Simulation summary

HfO4Sn [P-421m]
functional: GGA-PBEsol
ΔHf: -2.67 eV per atom

CrHO2 [Pnma]
functional: r2SCAN meta-GGA
volume: 8.1 Å3/atom
measured: CrHO2 (Pmn21): volume 7.82 Å³/atom (diffraction)

O6Pb2SnTi [P21/c], under biaxial strain of -1.5% in the (001) plane
functional: DFT-LDA
remark: doubtful
effective mass of electrons: 0.66 m₀

ordered Sc0.75In0.25N [P21/m], [100] axis strained uniaxially by +1.5%
functional: SevenNet-l3i5+D3(BJ) (machine-learned potential)
E(ε) − E(0): 2.328 meV atom⁻¹
uniaxial tensile stress (negative in compression): 4.255 GPa